DFT results

crystal	symmetry	case	theory	remark	result	experiment
ilmenite CoTiO3	-	-	vdW-DF3-opt2	without LO-TO splitting	highest-frequency Γ mode without LO–TO splitting 646 1/cm	highest zone-centre phonon = 695 cm⁻¹ (powder, Raman spectroscopy)
stannite Cu2CoSnS4	-	-	PBE0	-	formation enthalpy -0.6 eV/atom	-
Mn3Sn	P63/mmc, no. 194	-	vdW-DF2	-	formation enthalpy 0.2 eV/atom	-
Cs2Hg3S4	Ibam, no. 72	at the r2SCAN+rVV10 geometry	QSGW with the vertex	-	calculated bandgap 3.6 eV	band gap = 2.81 eV (direct)
pyrope (Mg3Al2Si3O12)	-	-	BEEF-vdW	-	calculated bandgap 5.2 eV	band gap = 8.7 eV (pyrope, 300 K, normal-incidence specular reflectance)
orthorhombic LiInS2	-	-	BLYP	-	formation enthalpy -1.0 eV/atom	-
triphylite (LiFePO4)	-	-	PBEsol	-	mean atomic volume 10 Å^3/atom	volume = 10.41 Å³/atom (293 K, diffraction)
perovskite KCuF3	I4/mcm, no. 140	-	r²SCAN+D4	with HSE06's ε∞	highest vibrational frequency at Γ including longitudinal-transverse optical splitting 570 1/cm	-
crocoite (PbCrO4)	-	-	HSEsol	-	calculated bandgap 2.9 eV	band gap = 2.3 eV (monazite, monoclinic P21/n, optical absorption)
tetragonal BaWO4	-	-	r²SCAN+D4	-	mean atomic volume 17 Å^3/atom	-
Tl6SI4	P4/mnc, no. 128	-	vdW-DF2	-	mean atomic volume 43 Å^3/atom	volume = 36.69 Å³/atom (293 K, diffraction)
α-SrSiO3	C2/c	-	HSE06	-	calculated bandgap 6.4 eV	-
CdI2-type ZrSe2	-	-	HSE06	the highest polar mode's	TO(Γ) frequency 259 1/cm	-
GdFeO3	Pnma	-	B3LYP	-	highest vibrational frequency at Γ including longitudinal-transverse optical splitting 632 1/cm	-
greenockite (CdS)	-	at the r2SCAN+rVV10 geometry	PBE0	-	calculated minimum direct energy gap 2.87 eV	band gap = 2.42 eV (bulk)
Mn7SiO12	I41/acd, no. 142	-	LAK	-	mean atomic volume 11 Å^3/atom	volume = 10.33 Å³/atom (diffraction)